When Ga<sub>2</sub>AsP (0 1 0) in #8 (17.6 Å film) is calculated with rSCAN, the CBM depth below vacuum is 3.88 eV.

When InGaAlN<sub>3</sub> (1 0 0) in #4 (14.7 Å film) is calculated with HSE06@PBE, the ionization potential is 6.39 eV.

When a sheet of InGaSTe is calculated with GGA-PBE (remark: doubtful), the CBM depth below vacuum is 3.58 eV.

When Al<sub>3</sub>GaO<sub>6</sub> in #8 is calculated with GGA-PBE, the calculated density is 4.086 g/cm3, the average distance from each atom to its closest neighbor is 1.812 Å, the length of lattice vector a is 12.10 Å, the b-axis lattice constant is 2.982 Å, the unit-cell edge length c is 5.720 Å and the lattice angle β of the conventional cell is 103.7 degrees.

When ZrTiSi<sub>4</sub> (0 1 0) in #38 (3.6 Å film) is calculated with PET-OMAD-S (machine-learned potential), the surface energy σ is 2.11 J/m^2.

When CaCuP in P63/mmc is calculated with GGA-PBE, the cell volume per atom is 18.6 Å³/atom.

We ran HSE on GeSiO<sub>4</sub> in #109 and found that its theoretical direct band gap is 5.088 eV.

We ran GGA-PBEsol on GdYN<sub>2</sub> (1 1 0) in #123 (7.3 Å film) and found that its magnetization M is 1.75 μB/atom.

We ran PBE+D3(BJ) on a two-dimensional (2D) nanosheet of beta-InSe in #194 (1 layer) and found that its CBM effective mass is 0.18 mₑ.

When Bi<sub>4</sub>Sb<sub>2</sub>Te<sub>5</sub>Se in #156 is calculated with HSE06@PBE (remark: doubtful: the step to a band edge, which was taken from another method's bands, may not hold here), the theoretical energy gap between occupied and unoccupied states is 0.115 eV.

When MnAl<sub>12</sub> (0 0 1) in #204 (7.4 Å film) is calculated with MACE-MPA-0 (machine-learned potential), the surface energy σ is 1.11 J/m^2.

We ran rev-vdW-DF2 on TiWSi<sub>4</sub> (1 1 0) in #22 (4.1 Å film) and found that its density of states within about 0.2 eV of the Fermi energy is 0.607 states/eV per atom.

When fergusonite LaNbO<sub>4</sub> (0 1 0) in #15 (11.4 Å film) is calculated with GGA-PBE, the theoretical direct band gap is 3.578 eV. When LaNbO4 (C2/c) is measured, the optical gap is 4.35 eV (from a fit that allows for excitons, at an unstated temperature, by diffuse reflectance, on a powder).

We ran GGA-PBE on FeCo<sub>3</sub>PtNi<sub>3</sub> in #115 and found that its magnetization M is 1.21 μB/atom.

When a neutral Te vacancy defect (Vac<sub>Te</sub>) in Zn<sub>3</sub>TeO<sub>6</sub> in #146 (40-atom cell) is calculated with r2SCAN+D3(BJ)-ATM, the total magnetic moment per cell is 6 μ_B and the maximum site-projected spin moment is 0.742 μ_B.

We ran SevenNet-l3i5 (machine-learned potential) on HfZr<sub>2</sub>N<sub>3</sub> (0 0 1) in #139 (13.7 Å film) and found that its surface energy σ is 1.33 J/m^2.

We ran r²SCAN on InAl<sub>2</sub>AsSb<sub>2</sub> in #8 and found that its minimum nearest-neighbour distance is 2.465 Å.

When Y<sub>2</sub>OTe<sub>2</sub> in #187 is calculated with GGA-PBE, the enthalpy of formation is -1.90 eV per atom.

We ran GGA-PBEsol on GaAlSbAs in I212121 and found that its compression modulus is 61 GPa.

When Y<sub>3</sub>LuAl<sub>2</sub>O<sub>9</sub> in #157 is calculated with r²SCAN, the CBM effective mass is 0.43 mₑ.

We ran HSE06@PBE on the (10-10) surface of NaLi2H3 in P-3m1 (10.5 Å film) and found that its CBM depth below vacuum is 1.20 eV.

When a neutral Si vacancy defect (Vac<sub>Si</sub>) in ZrSiC<sub>2</sub> in #160 (28-atom cell) is calculated with GGA-PBEsol (remark: doubtful: the moment doesn't fit the electron count, so bands are partly filled on this k-mesh), the theoretical largest eigenvalue gap in the neighborhood of the Fermi level is 0.494 eV and the theoretical energy gap between occupied and unoccupied states is 0.000 eV.

When the (110) surface of Ni2Al5 in C2/m (10.6 Å film) is calculated with LDA, the density of states within about 0.2 eV of the Fermi energy is 0.445 states/eV per atom.

When a sheet of GeSb2Se2Te2 in R3m (1 layer) is calculated with r²SCAN (remark: doubtful), the ionization potential is 5.31 eV.

We ran SevenNet-0 (machine-learned potential) on TaVN2 in P-6m2 and found that its lowest zone-center optical phonon frequency (negative if imaginary) is 45.37 cm^-1.

When cubic SnO<sub>2</sub> (0 0 1) in #205 (5.1 Å film) is calculated with GGA-PBEsol, the average distance from each atom to its closest neighbor is 2.011 Å, the slab thickness between the outermost nuclei is 4.198 Å and the minimum nearest-neighbour distance is 1.973 Å.

When rock-salt PbSe (1 1 0) in #225 (4.3 Å film) is calculated with revPBE, the CBM depth below vacuum is 2.90 eV. When PbSe (Fm-3m) is measured, the electron affinity is 4.2 eV.

We ran GGA-PBE on the (11-20) surface of layered LiTiO2 in R-3m (8.6 Å film) and found that its density of states within about 0.2 eV of the Fermi energy is 0.364 states/eV per atom.

We ran r²SCAN on an Ag atom occupying a Zn lattice site (Ag<sub>Zn</sub>) in C15 ZrZn<sub>2</sub> (1 in 16) (remark: doubtful) and found that its density of states within about 0.4 eV of the Fermi energy is 0.939 states/eV per atom.

When HfTi<sub>2</sub> in #12 is calculated with LDA, the density of states within about 0.2 eV of the Fermi energy is 1.104 states/eV per atom.

We ran WC on Pt<sub>6</sub>CoIrSi<sub>8</sub> in #8 (remark: doubtful: it includes the strain energy of another functional's geometry) and found that its enthalpy of formation is -0.73 eV per atom.

When BaSn<sub>3</sub> in #194 is calculated with PBE+D3(BJ), the cell volume per atom is 31.8 Å³/atom. In experiments on it, the volume is 30.93 Å³/atom (120 K, diffraction).